Calculated properties

Task: estimate the PBE result for a neutral missing Al atom in GaAlN₂ [P3m1] (36-atom cell).
Answer: computed widest gap near the Fermi level 2.233 eV and computed gap between filled and empty levels 0.281 eV

Task: estimate the HSEsol result for a neutral Se vacancy (next to 3 Sn) in ZrSnSe4 [P-3m1] (24-atom cell).
Answer: computed widest gap near the Fermi level 0.568 eV and computed gap between filled and empty levels 0.568 eV

Task: estimate the HSE06 result for a neutral Sb-on-La antisite defect in Ba₂LaSbO₆ [R3̄] (40-atom cell).
Answer: computed widest gap near the Fermi level 3.753 eV and computed gap between filled and empty levels 3.753 eV

Q: What does PBE0@PBE give for a neutral native N interstitial in Ge₃N₄ [I4̄3d] (28-atom cell) (remark: doubtful)?
A: The computed widest gap near the Fermi level is 2.101 eV.

Task: estimate the HSE06 result for a sheet of Si2CO2.
Answer: computed widest gap near the Fermi level 4.053 eV and computed gap between filled and empty levels 4.053 eV

Experiment gives undoped Li2WO4 (R-3) an optical gap of 4.1 eV (direct-transition Tauc fit, Kubelka-Munk Tauc plot).
Task: estimate the SCAN result for a neutral O vacancy in Li2WO4 [Fd-3m] (28-atom cell).
Answer: computed widest gap near the Fermi level 2.662 eV and computed gap between filled and empty levels 2.662 eV

In the lab, Ba0.5Sr0.5TiO3 (alloy, Pm-3m) shows an optical gap of 3.2 eV (film, spin-coated at 8000 rpm on Si(100), annealed 850 C, reflectance Tauc plot).
Task: estimate the r2SCAN+rVV10 result for a Fe dopant on a Ti site (6-fold site) in BaSrTi₂O₆ [P4mm] (1 in 6) (remark: doubtful).
Answer: computed widest gap near the Fermi level 0.355 eV

Q: What does HSE06@PBE give for spinel CdAl₂O₄ [Fd3̄m]?
A: The computed widest gap near the Fermi level is 4.228 eV and the computed gap between filled and empty levels is 4.228 eV.

Q: What does HSEsol give for a neutral missing Pb atom in Pb₂ZrTiO₆ [Pmm2] (30-atom cell) (remark: doubtful)?
A: The computed widest gap near the Fermi level is 2.095 eV.

Q: What does HSE06 give for ScGa₂AlN₄ [P3m1]?
A: The computed widest gap near the Fermi level is 3.578 eV and the computed gap between filled and empty levels is 3.578 eV.

Q: What does r2SCAN0 give for Zr₂TiSnS₈ [C2/m]?
A: The computed widest gap near the Fermi level is 1.020 eV and the computed gap between filled and empty levels is 1.020 eV.

Task: estimate the B3LYP result for a neutral missing S atom (site 1 of 4) in GeSb₂S₄ [R3m] (28-atom cell).
Answer: computed widest gap near the Fermi level 0.822 eV and computed gap between filled and empty levels 0.822 eV

Experiment gives Mg0.5Zn0.5O (alloy) a band gap of 4.5 eV (film, metastable solid solution).
Task: estimate the HSE06@PBE result for a neutral Mg-on-Zn antisite defect (site 2 of 3) in MgZnO₂ [C2] (36-atom cell).
Answer: computed widest gap near the Fermi level 3.829 eV and computed gap between filled and empty levels 3.829 eV

Task: estimate the HSEsol result for Ga substituting for Ti in a sheet of ZrTiP2Cl2 (1 in 6).
Answer: computed widest gap near the Fermi level 1.337 eV, computed gap between filled and empty levels 0.711 eV, net spin moment of the cell 1 μB and largest spin moment on one atom 0.162 μB

Experimentally, undoped GeO2 (rutile, P42/mnm) has a band gap of 4.68 eV (10 K, optical absorption).
Task: estimate the HSE06@PBE result for a N dopant on an O site in alpha-cristobalite GeO₂ (1 in 16) (remark: doubtful).
Answer: computed widest gap near the Fermi level 3.193 eV

Q: What does PBE give for a Sn dopant on a Ga site (4-fold site) in inverse spinel MgGa₂O₄ [Imma] (1 in 16)?
A: The computed widest gap near the Fermi level is 2.010 eV and the computed gap between filled and empty levels is 0.000 eV.

Q: What does PBEsol give for a Ni dopant on a Pt site in MgAgAs-type TiPtGe (1 in 8)?
A: The computed widest gap near the Fermi level is 0.880 eV and the computed gap between filled and empty levels is 0.880 eV.

Q: What does vdW-DF-cx give for O substituting for N (next to 2 Al, 1 In and 3 Sc) in Sc4AlInN6 [C2/m] (16.7% O)?
A: The computed widest gap near the Fermi level is 1.104 eV and the computed gap between filled and empty levels is 0.000 eV.

As measured, YTaO4 (P2/c) has an optical gap of 5.1 eV (at an unstated temperature, from absorption and luminescence, on a powder).
Q: What does r2SCAN give for a Hf dopant on an Y site in YTaO₄ [P2₁] (1 in 4)?
A: The computed widest gap near the Fermi level is 3.859 eV and the computed gap between filled and empty levels is 0.000 eV.

Q: What does vdW-DF2 give for Sc₄InN₅ [R3̄m]?
A: The computed widest gap near the Fermi level is 0.585 eV and the computed gap between filled and empty levels is 0.585 eV.

Q: What does PBE+D3(BJ) give for a Zn dopant on an Al site (site 2 of 4) in Al₄Se₃S [P3m1] (1 in 16) (remark: doubtful: the moment doesn't fit the electron count, so bands are partly filled on this k-mesh)?
A: The computed widest gap near the Fermi level is 0.815 eV and the computed gap between filled and empty levels is 0.000 eV.

Task: estimate the HSE06@PBE result for Si5C4Ge [I-4].
Answer: computed widest gap near the Fermi level 1.650 eV and computed gap between filled and empty levels 1.650 eV

Experiment gives In0.5Ga0.5N (alloy, wurtzite, P63mc) a band gap of 1.75 eV (film, 295 K, optical absorption).
Task: estimate the PBEsol0 result for a neutral missing Ga atom in InGaN₂ [P4̄m2] (under -0.5% of biaxial strain in the (001) plane (on the ordered crystal's own axes), 32-atom cell) (remark: doubtful).
Answer: computed widest gap near the Fermi level 1.322 eV

As measured, RuSi (P213) has a band gap of 0.31 eV (activated resistivity).
Task: estimate the HSE06 result for B20 RuSi.
Answer: computed widest gap near the Fermi level 0.999 eV and computed gap between filled and empty levels 0.999 eV

As measured, Cd0.6Mg0.4Te (alloy, F-43m) has a band gap of 2.35 eV (film, 5 K).
Task: estimate the r2SCAN result for a neutral missing Te atom (site 2 of 5) in Mg₂Cd₃Te₅ [Cm] (30-atom cell).
Answer: computed widest gap near the Fermi level 1.440 eV and computed gap between filled and empty levels 1.440 eV

Q: What does r2SCAN give for a Sb dopant on a Se site in NaCrSe₂ [R3̄m] (1 in 14)?
A: The computed widest gap near the Fermi level is 0.718 eV and the computed gap between filled and empty levels is 0.000 eV.

Task: estimate the PBEsol result for NaBiSn₂O₆ [R3].
Answer: computed widest gap near the Fermi level 2.010 eV and computed gap between filled and empty levels 2.010 eV

Q: What does HSEsol give for InGa2N3 [P63mc]?
A: The computed widest gap near the Fermi level is 1.738 eV and the computed gap between filled and empty levels is 1.738 eV.

Task: estimate the LAK result for a Sb dopant on a Si site in GeSiO₄ [P2₁/c] (1 in 6).
Answer: computed widest gap near the Fermi level 2.879 eV and computed gap between filled and empty levels 0.000 eV

Q: What does HSE06 give for a neutral missing S atom (next to 4 Cd) in Cd₂HgS₂Se [P3m1] (24-atom cell)?
A: The computed widest gap near the Fermi level is 1.110 eV and the computed gap between filled and empty levels is 1.110 eV.

As measured, undoped BaZrS3 (Pnma) has a band gap of 1.78 eV (powder, diffuse reflectance).
Q: What does vdW-DF-C09 give for a neutral missing Zr atom in perovskite BaZrS₃ (40-atom cell)?
A: The computed widest gap near the Fermi level is 0.800 eV and the computed gap between filled and empty levels is 0.800 eV.

Q: What does LDA+U give for MnCoF₄ [Cmm2] (remark: doubtful)?
A: The computed widest gap near the Fermi level is 2.405 eV.